Calculated properties

PBEsol run on ZnCoNb4 (space group P4/mcc) finished: volume = 15.8 Å³ per atom
r2SCAN+rVV10 run on TlPbTe2Cl2 (space group P-1) finished: volume = 30.3 Å³ per atom
r2SCAN run on In8HoNa (space group Amm2) finished: volume = 25.2 Å³ per atom
r2SCAN run on Ca3Li2Na3N2 (space group P-4m2) finished: volume = 25.3 Å³ per atom
r2SCAN run on CdInBr3 (space group Pm-3m) finished: volume = 32.6 Å³ per atom
PBEsol run on La2N (space group I41/amd) finished: volume = 23.9 Å³ per atom
r2SCAN run on PbHgPd3S2 (space group R-3m) finished: volume = 20.2 Å³ per atom
r2SCAN run on LaBiI2Cl (space group P-3m1) finished: volume = 40.4 Å³ per atom
r2SCAN+rVV10 run on rock-salt silver bromide (space group Fm-3m) finished: volume = 23.6 Å³ per atom [experimental value: volume = 24.07 Å³/atom (diffraction)]
PBE run on Zn3TiLi2 (space group P4/mmm) finished: volume = 15.0 Å³ per atom
r2SCAN run on Ag7RbS4 (space group P4/n) finished: volume = 21.5 Å³ per atom [experimental value: volume = 21.46 Å³/atom (diffraction)]
r2SCAN+rVV10 run on BaCsSb (space group P-6m2) finished: volume = 54.2 Å³ per atom